{"compound": "ordered SnS₀.₅Se₁.₅", "space_group": "P3m1", "method": "PBE+D3", "calculated bandgap energy [eV]": 0.43}
{"compound": "ordered ScTa₀.₅Nb₀.₅N₂", "space_group": "P3m1", "system": "P3m1 order with 20% unlike pairs", "method": "PET-OMAD-S (machine-learned potential)", "atomic volume [Å³/atom]": 10.7}
{"compound": "monoclinic dicopper tin trisulfide", "system": "-1% biaxial strain in the (001) plane", "method": "PBEsol0", "calculated bandgap energy [eV]": 1.07}
{"compound": "ordered InP₀.₅As₀.₂₅Sb₀.₂₅", "space_group": "P-4m2", "system": "+1.5% biaxial strain in the (001) plane, other dimensions held", "method": "HSE06", "calculated bandgap energy [eV]": 0.29}
{"compound": "MgNd", "space_group": "P4/mmm", "system": "+2% biaxial strain in the (001) plane, other dimensions held", "experiment": "MgNd (Pm-3m): ordered moment 2.56 μB (for Nd, give or take 0.1, at 1.6 K, by neutron diffraction, on a powder)", "method": "PBEsol", "electronic density of states near the Fermi level (within about 0.4 eV) [states/eV per atom]": 3.917, "max. atomic spin moment m_s [μB]": 3.292, "strain energy per atom [meV per atom]": 40.33, "half-trace of the in-plane stress tensor (compression negative) [GPa]": 0.934}
{"compound": "AlBSb2", "space_group": "R3m", "method": "r2SCAN+D3(BJ)", "electronic density of states near the Fermi level (within about 0.2 eV) [states/eV per atom]": 0.020}
{"compound": "PdNiGe₂", "space_group": "P2₁/m", "system": "+3% biaxial strain in the (001) plane", "method": "LDA", "calculated bandgap energy [eV]": 0.00}
{"compound": "InHgAsS₃", "space_group": "Cc", "system": "+1.5% biaxial strain in the (001) plane", "method": "PBEsol", "remark": "doubtful", "electron effective mass m* [m_e]": 0.46}
{"compound": "niobium pentoxide (Nb₂O₅)", "space_group": "I4/mmm", "experiment": "Nb2O5 (C2/c): volume 11.91 Å³/atom (diffraction)", "method": "PET-OMAD-S (machine-learned potential)", "atomic volume [Å³/atom]": 18.8}
{"compound": "tin disulfide (SnS₂)", "space_group": "Fd-3m", "method": "PBE+D3(BJ)", "G_VRH [GPa]": 28.07, "E_Hill [GPa]": 68.94, "C11 [GPa]": 67.76, "C12 [GPa]": 29.45, "C44 [GPa]": 36.27}
{"compound": "Rb2PtGe2", "space_group": "P-3m1", "method": "r²SCAN", "D_calc [g cm⁻³]": 4.041, "average nearest-neighbor distance ⟨d_NN⟩ [Å]": 2.762, "unit-cell parameter a [Å]": 5.970, "lattice parameter c [Å]": 6.807, "mean radius of the first coordination shell around the germanium site [Å]": 2.181}
{"compound": "TiPtSi₂", "space_group": "Pmn2₁", "system": "+3% biaxial strain in the (001) plane, other dimensions held", "method": "PBE", "average nearest-neighbor distance ⟨d_NN⟩ [Å]": 2.554, "shortest Si–neighbor distance in the first coordination shell [Å]": 2.530, "distance from silicon to the furthest atom in its first coordination sphere [Å]": 2.729}
{"compound": "PbBr2", "system": "sheet, +2.4% biaxial strain in its plane", "method": "MS2", "ionization potential (IP) [eV]": 7.09}
{"compound": "TiO2", "space_group": "P42/nmc", "experiment": "TiO2 (rutile, P42/mnm): formation enthalpy -944.75 kJ/mol, or -3.2639 eV/atom (298 K)", "method": "r²SCAN", "formation enthalpy [eV/atom]": -3.21}
{"compound": "GdRh", "space_group": "Pm-3m", "system": "at 4 GPa", "method": "PBE", "electronic density of states near the Fermi level (within about 0.2 eV) [states/eV per atom]": 0.615, "mean Fermi speed [10⁵ m/s]": 4.345, "degree of spin polarisation around E_F [%]": -5.42, "max. atomic spin moment m_s [μB]": 6.805}
{"compound": "In7Ga", "space_group": "Cmmm", "system": "+1.5% uniaxial strain along [100]", "method": "WC", "calculated bandgap energy [eV]": 0.00}